Relaxed structures from a DFT study of B on O's site in PbZrO3 (Pbam)

They can include metastable forms and reference structures, such as a clean host or a free molecule. Learned potentials proposed many of the starting structures, and made any amorphous part.

A periodic cell (BO47Pb16Zr16, charge -3), relaxed in r2SCAN with forces of up to 0.21 eV/Å left:
80
Lattice="-5.9157 0 8.2202 5.9157 0 8.2202 0 11.8259 0" pbc="T T T"
O 0.3 2.687 1.826
O -0.29 9.127 1.814
B 0.001 5.91 2.081
O -0.002 11.821 2.414
Pb -1.392 4.699 3.811
Pb 1.39 7.117 3.815
Pb 1.171 1.385 4.111
O -1.27 1.74 4.104
O 1.68 3.982 4.116
O -1.67 7.842 4.116
O 1.273 10.078 4.104
Pb -1.169 10.439 4.113
O 2.993 5.868 5.791
O -2.987 5.953 5.788
O -0.001 11.821 5.836
O 0.003 5.912 5.852
O -2.986 0.036 6.041
O 2.992 11.783 6.04
Zr -1.537 1.502 6.138
Zr -4.41 4.447 6.134
Zr 4.414 7.376 6.136
Zr 1.54 10.321 6.137
Zr 4.364 1.509 6.173
Zr 1.5 4.437 6.194
Zr -1.496 7.384 6.194
Zr -4.36 10.313 6.174
O 3.007 2.957 6.312
O -3.008 8.86 6.312
O 0.141 2.85 6.433
O -2.846 3.021 6.428
O 2.849 8.802 6.436
O -0.137 8.971 6.437
Pb -4.67 1.466 8.12
Pb 1.237 1.557 8.147
Pb -1.231 10.263 8.149
Pb 4.673 10.357 8.124
O -1.144 1.095 8.206
O 4.739 1.123 8.215
Pb -1.631 4.399 8.164
O -3.997 4.716 8.217
O 1.637 4.782 8.216
O -1.639 7.036 8.216
O 4.002 7.105 8.219
Pb 1.635 7.424 8.168
O -4.732 10.705 8.214
O 1.148 10.729 8.205
Pb 4.584 4.72 8.504
Pb -4.577 7.108 8.509
O 0.282 2.748 10.024
O -2.572 3.079 9.957
O 2.583 8.748 9.957
O -0.271 9.067 10.019
O 3.235 3.178 10.152
O -3.225 8.648 10.151
Zr -1.48 1.408 10.257
Zr 4.395 1.488 10.266
Zr -4.318 4.256 10.293
Zr 1.461 4.45 10.279
O -0.001 5.907 10.339
Zr -1.455 7.373 10.28
Zr 4.324 7.566 10.296
Zr -4.393 10.331 10.266
Zr 1.483 10.414 10.258
O 2.958 0.014 10.392
O -2.961 11.813 10.393
O -2.827 5.822 10.718
O 2.83 6.002 10.715
O -0.001 11.822 10.712
O -1.307 1.845 12.323
O 1.278 4.157 12.348
O -1.271 7.664 12.349
O 1.31 9.976 12.323
Pb 1.123 1.548 12.381
Pb -1.683 4.488 12.383
Pb 1.691 7.337 12.387
Pb -1.117 10.279 12.39
O 0.003 11.824 14.023
O 0.005 5.914 14.55
O 0.197 2.803 14.618
O -0.197 9.023 14.619

A periodic cell (BO47Pb16Zr16, charge -1), relaxed in r2SCAN with forces of up to 0.24 eV/Å left:
80
Lattice="-5.9157 0 8.2202 5.9157 0 8.2202 0 11.8259 0" pbc="T T T"
O -0.193 8.971 1.676
O 0.193 2.799 1.943
Zr 1.351 4.544 2.238
O -0.086 11.752 2.33
B -0.033 6.136 3.152
Pb -1.676 4.366 3.865
O -0.897 7.068 3.869
Pb 1.202 1.437 4.035
O -1.328 1.716 4.098
Pb 1.837 7.358 4.06
O 1.298 10.127 4.087
O 1.907 3.837 4.153
Pb -1.147 10.458 4.194
O 3.034 5.88 5.759
O -2.973 0.003 5.897
O -2.893 5.856 5.855
O -2.974 8.793 5.869
O -0.086 11.757 5.856
O 2.91 0.073 6.014
Zr -1.566 1.501 6.148
Zr 1.469 4.41 6.108
Zr -1.498 7.319 6.133
Zr -4.351 10.339 6.129
Zr 1.577 10.337 6.142
Zr 4.385 1.494 6.179
O 0.156 2.841 6.329
O 0.177 6.018 6.275
O -0.103 8.946 6.341
O 2.946 8.872 6.446
O -2.899 3 6.523
O 3.135 3.074 6.488
Pb 1.277 7.181 8.066
O -1.608 7.25 8.135
Pb -1.187 10.261 8.06
Pb 4.771 10.335 8.131
O -1.194 1.131 8.202
O 4.709 1.202 8.223
Pb 1.194 1.539 8.159
Pb 4.203 4.392 8.245
O 1.825 4.765 8.181
O 4.289 7.006 8.194
O -4.64 10.674 8.165
O 1.165 10.748 8.195
Pb -4.66 1.703 8.266
Pb -1.885 4.413 8.307
O -4.274 4.732 8.298
Pb -4.68 7.261 8.647
O -0.192 9.059 9.912
O 0.153 2.845 9.986
O -2.814 3.064 10.003
O 3.148 3.132 10.102
O 0.093 6.029 10.115
Zr 4.199 7.479 10.135
O -3.168 8.702 10.148
Zr -1.557 1.476 10.241
Zr -1.442 7.44 10.218
Zr -4.401 10.363 10.242
Zr 1.452 10.417 10.249
Zr 4.358 1.43 10.258
Zr 1.406 4.466 10.275
O 2.778 8.857 10.303
O -3.018 0.043 10.409
O 2.838 0.089 10.421
O -2.8 5.857 10.576
O 2.926 5.917 10.585
O -0.056 0.022 10.697
Pb 1.122 1.548 12.344
O -1.345 1.869 12.324
O 1.316 4.169 12.314
Pb -1.683 4.402 12.313
O -1.138 7.68 12.287
O 1.127 9.957 12.301
Pb 1.392 7.482 12.43
Pb -1.194 10.408 12.354
O -0.034 11.789 14.009
O 0.064 5.99 14.303
Zr 1.442 4.494 14.371
Zr -1.467 7.41 14.359
O 0.161 2.849 14.616
O -0.096 8.961 14.65

A periodic cell (BO47Pb16Zr16, charge +1), relaxed in r2SCAN with forces of up to 0.30 eV/Å left:
80
Lattice="-5.9157 0 8.2202 5.9157 0 8.2202 0 11.8259 0" pbc="T T T"
O -0.196 8.991 1.733
O 0.17 2.866 1.938
Zr 1.432 4.464 2.208
O -0.071 11.784 2.352
B -0.03 6.135 3.33
O -0.863 7.018 3.887
Pb 1.194 1.456 4.094
O -1.372 1.738 4.097
Pb -1.916 4.28 4.091
Pb 2.004 7.577 4.145
O 1.294 10.066 4.088
Pb -1.183 10.468 4.081
O 1.957 3.82 4.153
O -2.911 5.885 5.683
O 2.976 5.937 5.816
O -2.993 8.777 5.82
O -0.107 11.724 5.839
O -3.019 0.036 5.937
O 2.916 0.058 6.005
Zr 1.462 4.431 6.08
Zr -4.361 10.325 6.108
Zr 1.533 10.383 6.148
Zr -1.553 1.462 6.161
Zr 4.384 1.489 6.165
Zr -1.516 7.323 6.202
O 0.203 2.805 6.303
O 0.108 5.985 6.325
O 2.799 8.752 6.269
O -2.776 3.102 6.36
O -0.108 8.885 6.414
O 3.172 3.099 6.489
Pb 1.457 7.293 7.896
Pb -1.18 10.271 8.118
Pb 4.78 10.362 8.142
O -1.208 1.173 8.204
O 4.761 1.19 8.219
Pb -4.702 1.6 8.248
Pb 1.208 1.597 8.194
Pb 4.155 4.366 8.234
O 1.805 4.743 8.182
O 4.196 7.094 8.174
O -1.793 7.16 8.164
O -4.693 10.699 8.167
O 1.177 10.713 8.196
Pb -1.775 4.383 8.274
O -4.197 4.71 8.252
Pb -4.544 7.218 8.65
O -0.18 9.014 9.909
O 0.144 2.881 9.982
O -2.767 3.143 10.049
O 3.116 3.087 10.04
Zr 4.233 7.516 10.109
O -3.153 8.756 10.143
Zr 1.414 4.482 10.241
Zr -1.42 7.427 10.208
Zr -4.392 10.385 10.235
Zr -1.547 1.479 10.257
Zr 4.347 1.452 10.262
O -0.001 5.949 10.284
Zr 1.453 10.408 10.262
O 2.898 0.029 10.432
O -3.044 0.093 10.402
O 2.783 8.825 10.417
O -2.98 5.961 10.539
O -0.055 0.025 10.636
O 3.003 5.906 10.604
O -1.337 1.883 12.328
O 1.541 4.088 12.305
Pb -1.69 4.378 12.295
O -1.452 7.729 12.29
O 1.119 10.006 12.303
Pb 1.154 1.496 12.378
Pb 1.55 7.435 12.394
Pb -1.2 10.415 12.365
O -0.041 11.8 14.032
O 0.065 5.963 14.221
Zr 1.441 4.462 14.412
Zr -1.392 7.379 14.365
O 0.206 2.827 14.575
O -0.148 8.996 14.611

A periodic cell (BO47Pb16Zr16, charge +1, atomic moments summing to 1.1 μB), relaxed in r2SCAN with forces of up to 0.39 eV/Å left:
80
Lattice="-5.9157 0 8.2202 5.9157 0 8.2202 0 11.8259 0" pbc="T T T"
O -0.174 8.934 1.687
O 0.205 2.807 1.919
Zr 1.412 4.477 2.169
O -0.088 11.749 2.369
B -0.058 6.16 3.224
O -0.857 7.055 3.866
Pb -1.849 4.334 3.976
Pb 1.168 1.495 4.071
O -1.337 1.736 4.105
Pb 1.953 7.517 4.071
O 1.287 10.049 4.096
Pb -1.186 10.477 4.139
O 1.82 3.936 4.15
O -2.909 5.88 5.711
O 2.984 5.93 5.828
O -0.105 11.721 5.832
O -2.986 0.019 5.91
O -3 8.761 5.871
O 2.92 0.055 6.012
Zr -4.354 10.339 6.099
Zr 1.552 10.377 6.146
Zr -1.558 1.493 6.169
Zr 4.385 1.484 6.165
Zr 1.464 4.411 6.153
Zr -1.492 7.313 6.179
O 0.199 2.792 6.331
O 0.114 5.965 6.31
O 3.179 3.107 6.449
O 2.855 8.795 6.376
O -0.092 8.876 6.426
O -2.838 3.055 6.479
Pb 1.477 7.316 7.893
Pb -1.195 10.287 8.098
Pb 4.779 10.347 8.128
O -1.199 1.142 8.211
O 4.737 1.201 8.223
Pb -4.686 1.604 8.241
Pb 1.193 1.559 8.215
Pb 4.18 4.357 8.243
O 1.839 4.727 8.207
O 4.223 7.01 8.193
O -1.84 7.18 8.151
O -4.661 10.662 8.168
O 1.156 10.746 8.194
Pb -1.788 4.408 8.319
O -4.252 4.783 8.28
Pb -4.415 7.36 8.516
O -0.204 9.041 9.897
O 0.131 2.876 9.991
O -2.813 3.111 10.045
O 3.156 3.119 10.106
Zr 4.197 7.529 10.104
O 0.025 5.964 10.216
Zr -1.398 7.421 10.219
O -3.18 8.71 10.153
Zr 4.351 1.437 10.263
Zr -1.561 1.474 10.261
Zr 1.41 4.479 10.254
O 2.761 8.841 10.268
Zr -4.408 10.382 10.253
Zr 1.44 10.419 10.259
O -3.032 0.056 10.411
O 2.864 0.061 10.43
O -2.879 5.889 10.543
O 2.96 5.922 10.646
O -0.066 0.029 10.66
O -1.352 1.878 12.327
O 1.479 4.103 12.316
Pb -1.74 4.409 12.322
O -1.351 7.699 12.292
O 1.137 9.986 12.295
Pb -1.195 10.412 12.348
Pb 1.145 1.517 12.355
Pb 1.515 7.406 12.445
O -0.039 11.788 14.03
O 0.095 5.991 14.231
Zr 1.457 4.453 14.393
Zr -1.412 7.383 14.368
O 0.194 2.833 14.595
O -0.109 8.962 14.646

A periodic cell (BO47Pb16Zr16, charge +3), relaxed in r2SCAN with forces of up to 0.27 eV/Å left:
80
Lattice="-5.9157 0 8.2202 5.9157 0 8.2202 0 11.8259 0" pbc="T T T"
O 0.025 3.035 1.745
O -0.131 8.94 1.922
O 0.115 0.128 2.361
Pb -1.939 4.244 3.931
Pb 1.912 7.619 4.006
Pb 1.146 1.357 4.09
O -1.278 1.791 4.098
O 1.218 4.513 4.096
O -1.821 7.901 4.111
O 1.382 10.104 4.101
B 0.225 5.492 4.174
Pb -1.193 10.326 4.161
O -0.051 5.915 5.465
O 0.147 0.147 5.838
O -3.016 5.917 5.803
O 2.826 6.051 6.013
O -2.828 11.703 5.981
O 3.048 11.775 5.994
Zr -1.516 7.435 6.119
Zr -1.541 1.452 6.156
Zr -4.402 4.413 6.211
Zr -4.363 10.34 6.158
Zr 1.562 10.376 6.164
Zr 1.639 4.381 6.266
O -0.189 9.018 6.274
O -2.936 2.961 6.428
O 3.058 3.018 6.361
O -3.146 8.712 6.425
O 2.853 8.805 6.431
O 0.04 3.006 6.498
Pb 1.773 7.447 8.081
O -1.212 1.092 8.203
O 4.685 1.136 8.212
Pb -4.735 1.416 8.174
Pb 1.171 1.418 8.189
Pb -1.269 4.224 8.172
Pb 4.684 4.248 8.22
O 1.352 4.891 8.195
O -1.616 7.113 8.163
Pb -1.236 10.255 8.218
Pb 4.677 10.252 8.185
O -4.732 10.639 8.208
O 1.167 10.645 8.208
O -4.595 4.881 8.25
O 4.329 7.075 8.278
Pb -4.139 7.434 8.328
O 0.016 2.962 9.834
O 2.808 8.744 9.946
O -2.83 3.036 10.022
O 3.023 3.029 10.132
O -3.076 8.794 10.068
O -0.182 9.012 10.101
Zr -4.27 4.346 10.187
Zr 1.449 4.424 10.208
Zr -1.397 7.355 10.221
Zr -1.497 1.411 10.29
Zr 4.368 1.42 10.251
Zr 4.346 7.494 10.323
Zr -4.366 10.385 10.255
Zr 1.524 10.352 10.27
O -3.138 6.068 10.41
O 3.034 11.737 10.431
O -2.917 11.818 10.426
O 0.137 0.119 10.549
O -0.095 5.834 10.534
O 2.916 5.902 10.635
Pb 1.246 1.369 12.317
O -1.19 1.881 12.314
O 1.217 4.066 12.33
O -1.613 7.712 12.324
O 1.333 10.029 12.321
Pb -1.175 4.457 12.361
Pb 1.663 7.31 12.388
Pb -1.158 10.149 12.364
O 0.167 0.151 14.114
O -0.063 5.862 14.122
Zr -1.502 1.431 14.34
Zr -1.419 7.34 14.434
O -0.219 9.054 14.507
O -0.003 2.991 14.778

A periodic cell (BO47Pb16Zr16, charge -2, atomic moments summing to 0.7 μB), relaxed in r2SCAN with forces of up to 0.18 eV/Å left:
80
Lattice="-5.9157 0 8.2202 5.9157 0 8.2202 0 11.8259 0" pbc="T T T"
O 0.281 2.726 1.811
O -0.268 9.085 1.803
B 0 5.907 2.091
O -0.002 11.82 2.417
Pb -1.46 4.653 3.866
Pb 1.454 7.17 3.87
Pb 1.168 1.399 4.114
O -1.266 1.762 4.106
O 1.644 4.017 4.107
O -1.644 7.818 4.112
O 1.27 10.053 4.107
Pb -1.167 10.431 4.117
O -2.975 5.936 5.766
O 2.985 5.883 5.776
O 0.003 11.823 5.833
O 0.002 5.913 5.888
O -2.98 0.033 6.033
O 2.992 11.781 6.031
Zr -1.538 1.5 6.142
Zr 1.543 10.323 6.143
Zr 4.361 1.503 6.169
Zr 1.493 4.435 6.183
Zr -1.49 7.387 6.186
Zr -4.357 10.32 6.173
O 3.018 2.972 6.303
O -3.023 8.841 6.312
O 0.137 2.86 6.444
O -2.845 3.027 6.438
O 2.849 8.793 6.452
O -0.135 8.963 6.451
Pb -4.682 1.461 8.13
Pb 1.232 1.552 8.149
Pb -1.624 4.419 8.15
Pb 4.685 10.358 8.135
O -1.155 1.103 8.212
O 4.733 1.122 8.216
O -3.995 4.762 8.222
O 1.694 4.797 8.213
O -1.702 7.019 8.215
O 4.011 7.056 8.229
Pb 1.636 7.405 8.153
Pb -1.225 10.269 8.156
O -4.729 10.705 8.216
O 1.16 10.721 8.211
Pb 4.513 4.662 8.428
Pb -4.499 7.159 8.43
O 0.254 2.765 10.011
O -2.636 3.076 9.988
O 2.645 8.752 9.99
O -0.241 9.046 10.006
O 3.228 3.18 10.15
O -3.219 8.646 10.15
Zr -1.485 1.405 10.262
Zr 4.396 1.493 10.268
Zr -4.299 4.267 10.27
Zr 1.45 4.446 10.272
O -0.005 5.904 10.324
Zr -1.447 7.377 10.277
Zr 4.305 7.556 10.279
Zr -4.393 10.328 10.269
Zr 1.488 10.417 10.263
O 2.956 0.018 10.401
O -2.959 11.81 10.402
O -2.859 5.844 10.733
O 2.855 5.983 10.733
O -0.002 11.821 10.701
O -1.3 1.844 12.321
O 1.292 4.152 12.344
O -1.285 7.665 12.347
O 1.306 9.978 12.323
Pb 1.13 1.534 12.381
Pb -1.697 4.487 12.386
Pb 1.7 7.34 12.394
Pb -1.125 10.292 12.392
O 0.004 -0.001 14.023
Zr 1.497 4.438 14.352
Zr -1.492 7.383 14.357
O 0.007 5.915 14.535
O 0.188 2.813 14.628
O -0.19 9.018 14.625

A periodic cell (BO47Pb16Zr16, atomic moments summing to 0.6 μB), relaxed in r2SCAN with forces of up to 0.24 eV/Å left:
80
Lattice="-5.9157 0 8.2202 5.9157 0 8.2202 0 11.8259 0" pbc="T T T"
O -0.198 8.984 1.704
O 0.17 2.853 1.927
Zr 1.383 4.51 2.23
O -0.066 11.773 2.358
B -0.029 6.138 3.242
O -0.886 7.044 3.873
Pb -1.787 4.326 3.982
Pb 1.201 1.436 4.081
O -1.349 1.751 4.102
Pb 1.908 7.479 4.107
O 1.3 10.074 4.094
O 1.944 3.837 4.153
Pb -1.15 10.447 4.188
O -2.852 5.822 5.787
O 3.042 5.89 5.759
O -3.012 8.759 5.85
O -0.068 11.768 5.821
O -2.961 11.813 5.907
O 2.921 0.061 6.012
Zr 1.466 4.43 6.093
Zr -4.358 10.338 6.128
Zr -1.56 1.483 6.159
Zr 4.386 1.495 6.176
Zr -1.505 7.326 6.162
Zr 1.563 10.351 6.157
O 0.17 2.84 6.318
O 0.172 6.029 6.29
O -0.138 8.956 6.336
O 2.872 8.799 6.353
O -2.864 3.021 6.479
O 3.138 3.078 6.506
O -1.656 7.232 8.146
Pb 1.306 7.195 8.054
Pb -1.198 10.27 8.094
O -1.194 1.136 8.205
O 4.736 1.192 8.226
Pb 1.2 1.569 8.182
O 1.819 4.775 8.177
O 4.295 7.042 8.198
Pb 4.782 10.358 8.151
O -4.661 10.68 8.173
O 1.157 10.736 8.194
Pb -4.676 1.688 8.267
Pb -1.849 4.4 8.296
Pb 4.17 4.37 8.255
O -4.243 4.736 8.279
Pb -4.661 7.248 8.659
O -0.206 9.06 9.915
O 0.133 2.875 9.979
O -2.822 3.075 10
O 3.117 3.09 10.062
Zr 4.205 7.505 10.133
O 0.105 6.039 10.159
Zr -1.439 7.434 10.218
O -3.173 8.706 10.171
Zr -4.398 10.374 10.248
Zr 4.357 1.433 10.269
Zr -1.558 1.484 10.252
Zr 1.411 4.466 10.267
O 2.755 8.832 10.298
Zr 1.448 10.42 10.253
O -3.009 0.042 10.415
O 2.868 0.058 10.421
O -2.844 5.871 10.574
O 3.014 5.868 10.562
O -0.046 0.038 10.682
O -1.347 1.874 12.329
O 1.438 4.144 12.309
Pb -1.684 4.419 12.316
O -1.248 7.698 12.292
O 1.125 9.966 12.3
Pb 1.133 1.524 12.357
Pb 1.395 7.483 12.441
Pb -1.201 10.411 12.356
O -0.018 11.808 14.012
O 0.1 6.012 14.253
Zr 1.442 4.486 14.39
Zr -1.438 7.406 14.382
O 0.168 2.857 14.605
O -0.12 8.988 14.633

A periodic cell (BO47Pb16Zr16, charge +2, atomic moments summing to 0.6 μB), relaxed in r2SCAN with forces of up to 0.24 eV/Å left:
80
Lattice="-5.9157 0 8.2202 5.9157 0 8.2202 0 11.8259 0" pbc="T T T"
O 0.024 3.033 1.724
O -0.184 9.033 1.948
Zr -1.52 7.454 2.112
O 0.132 0.149 2.368
Pb 1.815 7.569 3.918
Pb -1.931 4.248 3.971
Pb 1.147 1.363 4.113
O -1.278 1.799 4.099
O 1.242 4.513 4.083
O -1.807 7.887 4.111
O 1.357 10.104 4.101
Pb -1.185 10.312 4.114
B 0.151 5.429 4.151
O -0.021 5.947 5.462
O -3.017 5.928 5.832
O 0.147 0.157 5.85
O -2.846 11.718 5.997
O 3.019 11.799 5.974
Zr 4.405 1.429 6.121
O 2.828 6.059 6.095
Zr -1.493 7.432 6.131
Zr -1.547 1.45 6.162
Zr -4.398 4.407 6.179
Zr -4.361 10.329 6.167
Zr 1.564 10.36 6.157
O 3.048 3.028 6.347
Zr 1.622 4.398 6.257
O -0.186 9.036 6.271
O -3.135 8.712 6.4
O -2.966 2.93 6.475
O 0.02 3.021 6.495
O 2.887 8.841 6.495
Pb -4.731 1.438 8.146
Pb 1.81 7.415 8.106
O -1.209 1.078 8.208
O 4.679 1.113 8.204
Pb 1.179 1.431 8.177
Pb -1.251 4.246 8.212
Pb 4.689 4.281 8.186
O -4.583 4.867 8.232
O 1.337 4.864 8.206
O -1.566 7.145 8.164
Pb 4.659 10.23 8.196
Pb -1.229 10.26 8.204
O -4.716 10.63 8.209
O 1.163 10.653 8.21
O 4.377 7.098 8.29
Pb -4.16 7.381 8.352
O 0.018 2.956 9.827
O -2.838 3.024 10.029
O 2.837 8.757 9.965
O 3.012 3.001 10.053
O -3.107 8.772 10.093
O -0.191 9.041 10.126
Zr 4.377 1.436 10.238
Zr -4.28 4.343 10.186
Zr 1.471 4.412 10.239
Zr -1.385 7.355 10.23
Zr -4.367 10.401 10.25
Zr -1.489 1.412 10.293
O -3.089 6.048 10.349
Zr 1.546 10.348 10.261
O 3.041 11.744 10.425
O -2.888 11.798 10.444
O -0.095 5.83 10.496
O 0.145 0.122 10.572
O 2.91 5.923 10.604
Pb 1.245 1.365 12.324
O -1.202 1.893 12.317
O 1.079 4.066 12.329
O -1.576 7.686 12.324
O 1.348 10.023 12.318
Pb -1.146 10.137 12.327
Pb -1.219 4.468 12.357
Pb 1.692 7.351 12.399
O 0.161 0.149 14.099
O -0.083 5.844 14.164
Zr -1.424 7.352 14.411
O -0.197 9.044 14.508
O 0.001 2.976 14.795

A periodic cell (BO47Pb16Zr16, charge +5), relaxed in r2SCAN with forces of up to 0.36 eV/Å left:
80
Lattice="-5.9157 0 8.2202 5.9157 0 8.2202 0 11.8259 0" pbc="T T T"
O 0.197 2.832 1.876
O 0.317 8.273 1.971
Zr 1.498 10.502 2.099
O -0.202 11.598 2.337
O -1.345 1.777 4.106
Pb -1.816 4.21 4.081
O 1.721 4.268 4.091
O -1.588 7.59 4.105
O 1.282 10.052 4.131
Pb -1.212 10.362 4.237
Pb 1.137 1.478 4.287
Pb 1.694 7.457 4.633
O -0.116 11.743 5.827
O -3.108 6.025 5.917
O -3.055 0.069 6.09
O 2.822 0.117 6.08
Zr 4.382 1.453 6.137
Zr -4.366 10.338 6.148
Zr -1.56 1.448 6.201
O -2.662 3.187 6.244
Zr 1.426 4.386 6.152
O -0.06 5.815 6.184
O 2.808 6.029 6.154
Zr -1.409 7.356 6.162
Zr 1.525 10.383 6.188
O 0.262 2.705 6.251
O 3.235 3.184 6.327
O -3.049 8.787 6.277
O 2.83 8.783 6.362
O -0.11 8.918 6.43
Pb -4.269 7.19 7.652
Pb 4.718 10.424 7.964
Pb -4.719 1.444 8.147
Pb -1.602 4.482 8.09
Pb 1.773 7.243 8.102
O -1.18 1.199 8.232
O 4.722 1.153 8.225
Pb 1.278 1.492 8.243
Pb 4.147 4.354 8.221
O -4.128 4.627 8.196
O 1.726 4.595 8.238
O 4.281 7.076 8.248
Pb -1.206 10.297 8.17
O -4.762 10.574 8.246
O 1.113 10.726 8.239
O -1.827 6.997 8.254
O 3.198 3.129 10.138
O -3.274 8.629 10.145
O -0.176 8.919 10.083
O 2.958 8.955 10.071
O 0.288 2.685 10.184
O -2.605 3.269 10.159
Zr -4.33 4.24 10.232
B -4.343 7.727 10.208
Zr -1.509 1.448 10.273
Zr 4.366 1.436 10.271
Zr 1.389 4.421 10.268
O -4.042 6.387 10.348
Zr -1.38 7.382 10.266
Zr 4.248 7.506 10.26
Zr 1.495 10.4 10.279
O -3.055 0.086 10.386
O 2.746 0.182 10.413
O -0.186 5.749 10.356
O 2.905 5.984 10.495
O -0.133 11.747 10.668
Pb 1.253 1.475 12.161
O -1.375 1.843 12.339
O 1.698 4.1 12.313
O -1.794 7.412 12.298
O 1.296 10.048 12.32
Pb -1.689 4.267 12.448
Pb 1.782 7.355 12.39
Pb -1.139 10.306 12.367
O -0.2 11.627 14.185
O -0.024 5.801 14.258
Zr 1.436 4.317 14.368
Zr -1.387 7.319 14.369
O -0.091 8.867 14.487
O 0.217 2.716 14.579

A periodic cell (BO47Pb16Zr16, charge +4, atomic moments summing to 0.4 μB), relaxed in r2SCAN with forces of up to 0.29 eV/Å left:
80
Lattice="-5.9157 0 8.2202 5.9157 0 8.2202 0 11.8259 0" pbc="T T T"
O 0.234 2.764 1.852
O 0.407 8.184 1.987
Zr 1.487 10.522 2.104
O -0.224 11.592 2.34
Pb -1.64 4.392 3.794
O -1.31 1.792 4.101
O 1.649 4.3 4.09
O -1.577 7.559 4.113
O 1.289 10.046 4.122
Pb 1.119 1.497 4.283
Pb -1.231 10.347 4.314
Pb 1.613 7.375 4.652
O -0.052 11.786 5.824
O -3.082 5.978 5.942
O -2.951 11.784 6.038
O 2.895 0.034 6.092
Zr 4.378 1.462 6.14
O 2.854 5.976 6.089
Zr -1.576 1.47 6.175
O 3.157 3.123 6.244
Zr 1.424 4.38 6.192
O 0.025 5.914 6.16
Zr -1.434 7.35 6.203
O -3.11 8.738 6.214
Zr -4.375 10.342 6.168
Zr 1.526 10.368 6.17
O 0.197 2.749 6.282
O 2.78 8.731 6.382
O -0.18 8.976 6.378
O -2.842 3.025 6.457
Pb -4.336 7.153 7.655
Pb 4.698 10.446 7.96
Pb -4.715 1.513 8.138
Pb -1.696 4.449 8.116
O -1.18 1.159 8.225
O 4.685 1.151 8.225
Pb 1.25 1.448 8.223
O 1.748 4.627 8.245
O -4.195 4.699 8.224
O -1.814 7.029 8.243
Pb 1.788 7.254 8.15
Pb -1.205 10.314 8.216
O 1.124 10.693 8.238
Pb 4.226 4.393 8.256
O 4.244 7.052 8.252
O -4.767 10.549 8.251
O 0.292 2.667 10.128
O -2.646 3.278 10.141
O -3.209 8.722 10.13
O -0.149 8.896 10.078
O 2.983 8.909 10.1
O 3.238 3.175 10.175
Zr -4.4 4.297 10.243
B -4.204 7.748 10.217
Zr 4.364 1.412 10.277
Zr -1.52 1.456 10.264
Zr 1.366 4.419 10.273
O -0.223 5.717 10.329
Zr -1.392 7.361 10.269
Zr 4.324 7.442 10.279
Zr 1.515 10.364 10.281
O -3.075 0.115 10.391
O 2.729 0.186 10.4
O -3.758 6.445 10.368
O 2.86 5.994 10.537
O -0.138 11.736 10.636
Pb 1.225 1.481 12.145
O -1.328 1.844 12.325
O 1.546 4.077 12.304
O -1.724 7.468 12.301
O 1.286 10.044 12.318
Pb 1.793 7.386 12.4
Pb -1.136 10.303 12.358
Pb -1.725 4.278 12.468
O -0.152 11.668 14.179
Zr 1.456 4.314 14.315
O 0 5.848 14.302
Zr -1.415 7.326 14.347
O -0.142 8.905 14.502
O 0.139 2.784 14.637

A periodic cell (BO47Pb16Zr16, charge -5), relaxed in r2SCAN:
80
Lattice="-5.9157 0 8.2202 5.9157 0 8.2202 0 11.8259 0" pbc="T T T"
O 0.19 2.781 1.774
O -0.335 9.164 1.839
B 0.03 5.959 2.107
O 0.1 0.053 2.416
Pb -1.248 4.705 3.863
Pb 1.257 7.215 3.92
O -1.221 1.737 4.114
O 1.479 3.984 4.146
O 1.249 10.047 4.111
Pb -1.187 10.469 4.093
Pb 1.186 1.382 4.169
O -1.405 7.889 4.162
O 3.033 5.838 5.835
O 0.01 5.928 5.811
O -3.004 5.961 5.793
O 0.04 0.023 5.864
O -2.943 0.018 6.023
O 3.014 11.757 6.003
Zr -1.533 1.546 6.173
Zr 4.36 1.506 6.192
Zr 1.54 4.431 6.213
Zr -4.438 4.494 6.183
Zr 4.457 7.279 6.221
Zr -1.547 7.39 6.209
Zr -4.342 10.347 6.191
Zr 1.556 10.303 6.152
O -2.96 2.96 6.288
O 2.903 8.803 6.323
O 2.909 2.884 6.363
O -2.934 8.918 6.355
O 0.065 2.921 6.501
O -0.086 8.948 6.495
Pb -1.214 10.28 8.135
Pb 4.701 10.387 8.098
O -1.22 1.096 8.208
O 4.659 1.122 8.244
Pb -4.688 1.568 8.164
O -3.972 4.601 8.215
O 1.5 4.884 8.246
O -1.444 7.045 8.245
Pb 1.532 7.472 8.193
O -4.692 10.643 8.238
O 1.243 10.663 8.215
Pb 1.178 1.568 8.295
Pb -1.518 4.412 8.349
O 3.904 7.248 8.266
Pb 4.718 4.865 8.528
Pb -4.742 6.955 8.477
O -2.841 2.809 9.915
O -0.044 3.075 9.922
O 2.516 8.704 10.099
O -0.277 9.129 10.072
O 2.807 2.757 10.228
O -3.162 8.697 10.235
Zr -1.495 1.379 10.307
Zr 4.398 1.485 10.274
Zr 1.558 4.436 10.284
Zr -1.517 7.435 10.292
Zr -4.377 10.327 10.27
Zr 1.496 10.446 10.297
O 0.269 0.291 10.449
Zr -4.258 4.274 10.364
Zr 4.273 7.605 10.363
O 3.173 11.632 10.437
O -2.848 11.688 10.436
O -2.646 5.65 10.558
O 0.106 6.032 10.589
O 2.849 5.978 10.852
O -1.246 1.744 12.344
O 1.278 3.976 12.322
Pb -1.288 4.534 12.295
Pb 1.406 7.286 12.291
O 1.246 10.169 12.347
O -1.406 7.77 12.351
Pb 1.242 1.562 12.479
Pb -1.214 10.143 12.544
O 0.029 5.919 13.677
O 0.008 0.011 14.232
O -0.181 9.003 14.547
O 0.121 2.863 14.642
